First-principles data

Crystal & Symmetry & System & Theory & Volume [Å^3/atom] & experiment \\
\hline
Y2Fe4Si3Ge & Amm2 & +2.4% biaxial strain in the (001) plane & DFT-PBEsol & 15.1 & - \\
CuHfSi2 & P4/nmm, tetragonal & +1.2% biaxial strain in the (001) plane & PET-OMat-S (machine-learned potential) & 15.5 & - \\
iridium monoboride & Cmcm, orthorhombic & - & DFT-PBEsol & 10.2 & - \\
SnPt5 & P-1, triclinic & - & DFT-PBEsol & 15.7 & - \\
rock salt lithium fluoride & - & +0.8% biaxial strain in the (110) plane & DFT-PBEsol & 8.1 & unstrained LiF (Fm-3m): volume 8.17 Å³/atom (diffraction) \\
Ca3In3S3ICl2 & Cm & - & DFT (LDA) & 27.0 & - \\
Mg4STe3 & R3m & - & PET-OMAD-S (machine-learned potential) & 30.4 & - \\
GaCuPdIr & F-43m, cubic & +1% biaxial strain in the (001) plane & rSCAN & 13.6 & - \\
IrTi2Si3 & P4/mmm, tetragonal & - & TM & 13.8 & - \\
ordered Ga0.25Al0.75N & P-4m2, tetragonal & -1% biaxial strain in the (100) plane & PET-OMat-S (machine-learned potential) & 10.8 & - \\
ZrScN & P-6m2, hexagonal & -1.5% biaxial strain in the (11-20) plane & r2SCAN+SOC & 15.5 & - \\
Ta4SiC2Sb & P-6m2, hexagonal & - & DFT-PBEsol & 14.5 & - \\
Mo2NiGa & F-43m & - & DFT-PBEsol & 13.9 & - \\
Ti3Sn & Cmcm & - & DFT-r2SCAN & 17.8 & - \\
CdIn2SiO6 & R-3 & - & PET-MAD-S 1.6 (machine-learned potential) & 11.4 & - \\
Zn2CdCaSe4 & Pmm2, orthorhombic & - & PET-OMat-S (machine-learned potential) & 27.9 & - \\